{"compound": "InScN₂", "space_group": "R3m", "method": "revPBE", "calculated band gap [eV]": 1.4}
{"compound": "defect chalcopyrite cadmium selenogallate", "method": "PBE0@PBE", "calculated band gap [eV]": 3.0, "experiment": "band gap 2.43 eV (single crystal, photoelectric measurements)"}
{"compound": "L12 Pd₃Sc", "method": "LDA", "volume [Å³/atom]": 15, "experiment": "volume 15.79 Å³/atom (diffraction)"}
{"compound": "Y₂C (yttrium hypocarbide)", "space_group": "R-3m", "system": "(0001) plane strained biaxially by +4.5%, remaining dimensions unchanged", "method": "LDA", "density of states within about 0.2 eV of the Fermi level [states/eV per atom]": 1.084, "mean Fermi velocity [10⁵ m/s]": 1.935, "energy relative to the unstrained cell [meV/atom]": 53.84, "mean in-plane stress, positive in tension [GPa]": 7.934}